Computed values

InGaAsSb (Pm, no. 6) by PBE+D4 -> theoretical E_g 0.00 eV
PbGdV2O5 (P4/mmm, no. 123) by CHGNet 0.3.0 (machine-learned potential) -> c11 126.2 GPa, c12 112.9 GPa, c13 92.67 GPa, c33 150.6 GPa, c44 -8.08 GPa
α-Bi2SeO5, +0.5% [001] uniaxial strain by PBE+D3(BJ) -> lattice parameter a 11.35 angstrom, cell parameter along the b axis 16.39 angstrom, c 5.551 angstrom, mass density 7.425 g cm⁻³, mean nearest-neighbour (NN) spacing 1.959 angstrom, min. Se–1NN distance 1.717 angstrom [experimental value: Bi2SeO5 (Aem2): a = 11.425, b = 16.244, c = 5.487 Å (293 K, diffraction, on the paper's own axes)]
PbSe (Cmcm, no. 63), +2.4% [100] uniaxial strain by rev-vdW-DF2 -> E_strained − E_unstrained 2.466 meV atom⁻¹, uniaxial stress (+ tensile, − compressive) 1.167 GPa
Ti3CN2 (P-3m1), on the lattice of Hf3CN2 by PBEsol -> theoretical E_g 0.00 eV
InGaPAs (P3m1, no. 156) by PBE (remark: without LO-TO splitting) -> top zone-centre optical mode 329 1/cm
Fe3Co2Pt (P4/mmm, no. 123), ε_biax = -0.75% in the (001) plane by PBEsol (remark: doubtful) -> E_strained − E_unstrained 0.610 meV atom⁻¹
PbZrBr6 (P312, no. 149) by MS2 -> theoretical E_g^dir 2.848 eV
Li5CoF8 (R-3m, no. 166) by r²SCAN -> net magnetic moment μ 0.00 μB per atom
Ti4Co7Al6 (Im-3m) by PBEsol -> net magnetic moment μ 0.14 μB per atom
fcc PtH by PBEsol -> cell volume per atom 8.9 Å^3/atom
orthorhombic GeS2 (Fdd2) by LDA -> theoretical E_g^dir 2.230 eV
wurtzite CdS (P63mc), at 3 GPa by PBE -> theoretical E_g^dir 1.228 eV [experimental value: CdS (P63mc) at ambient pressure: band gap = 2.5 eV (298 K)]
Pb2BrI3 (P3m1) by BLYP+D3 -> E_f -1.20 eV/atom
B2PN (P-4m2, no. 115) by GFN1-xTB (tight binding) -> c13 135.2 GPa, c33 456.6 GPa, c44 220.5 GPa, Hill-averaged Poisson ratio 0.181, Vickers hardness H_V from an empirical formula 28.81 GPa, longitudinal wave velocity of the polycrystalline aggregate 12.53 km s⁻¹
Ti4MnBi2 (I4/mcm, no. 140) by PBE -> net magnetic moment μ 0.09 μB per atom
ordered In0.125Ga0.875Se (P3m1, no. 156), -4.5% biaxial strain parallel to (0001), zero out-of-plane strain by PBE+D3(BJ) -> mean nearest-neighbour (NN) spacing 2.450 angstrom, min. Se–1NN distance 2.433 angstrom, maximum distance from Se to its first-shell neighbors 2.581 angstrom
Ta2O5 (C2/m, no. 12) by PBE -> hole conductivity effective mass (directional harmonic mean) 2.192 m_e
RuPtNiSi6 (Imm2, no. 44) by MACE-MPA-0 (machine-learned potential) -> E_f -0.39 eV/atom
Li2InAlS4 (I-4, no. 82), with the lattice vectors of Li2InAlSe4 by PBE0@PBE -> theoretical E_g^dir 4.306 eV
Fe (Fm-3m, no. 225) by PBEsol (remark: doubtful) -> c44 278.6 GPa, Hill-averaged Poisson ratio 0.242, longitudinal wave velocity of the polycrystalline aggregate 7.838 km s⁻¹, polycrystalline transverse sound velocity 4.572 km s⁻¹, θ_D from the mean sound velocity 704.3 K [experimental value: Fe (Im-3m): longitudinal speed of sound = 5900 m/s, or 5.9 km/s (298 K), transverse speed of sound = 3240 m/s (298 K, Armco iron); Fe (bcc, Im-3m): Poisson's ratio = 0.293; Fe (phase not stated): Debye temperature = 453 K (calorimetric, average over temperature range)]
NbMoN2 (P-3m1), -2% uniaxial strain along [0001] by PBEsol -> lattice parameter a 2.880 angstrom, c 5.602 angstrom, mass density 8.948 g cm⁻³, mean nearest-neighbour (NN) spacing 2.165 angstrom, min. Nb–1NN distance 2.193 angstrom, maximum distance from Nb to its first-shell neighbors 2.193 angstrom
Ta2CS (Amm2, no. 38) by revPBE (remark: doubtful: the average over energy may be far from the value at the Fermi level itself, and can even change the other way) -> D(E) averaged from about 0.4 eV below to about 0.4 eV above E_F 0.337 states/eV per atom
zinc-blende HgSe (F-43m), +4.5% biaxial strain in the (001) plane by MACE-MPA-0 (machine-learned potential) -> E_strained − E_unstrained 12.15 meV atom⁻¹, average in-plane stress (tensile positive) 1.392 GPa
Fe2GaAs (P21, no. 4), +2% biaxial strain parallel to (001), zero out-of-plane strain by LDA -> mean nearest-neighbour (NN) spacing 2.323 angstrom, min. Ga–1NN distance 2.392 angstrom, maximum distance from Ga to its first-shell neighbors 2.898 angstrom
ordered In0.25Al0.75N (Cm, no. 8), with the lattice vectors of GaAl3N4 by PBEsol -> effective mass of electrons 0.28 m_e
Ca3CrGaO6 (R-3c, no. 167) by PBE+U -> maximum spin magnetic moment on a single atom 2.950 Bohr magnetons
TaNi3 (Pmmn, no. 59) by PBE -> theoretical E_g 0.00 eV
HfZrTi2O8 (P2, no. 3) by WC -> theoretical E_g^dir 2.867 eV
Cs4RhAgC4 (P-3m1) by PET-OMat-S (machine-learned potential) (remark: without LO-TO splitting) -> top zone-centre optical mode 1760 1/cm
ordered MnSe0.5Te0.5 (P-6m2, no. 187), ε_biax = +0.8% in the (0001) plane by PET-OMat-S (machine-learned potential) -> E_strained − E_unstrained 0.602 meV atom⁻¹, average in-plane stress (tensile positive) 0.535 GPa
NiMo2 (Fm-3m, no. 225) by PBEsol -> mass density 9.050 g cm⁻³, mean nearest-neighbour (NN) spacing 2.463 angstrom, lattice parameter a 5.687 angstrom, mean Mo-site bond distance (CN = 4) 2.463 angstrom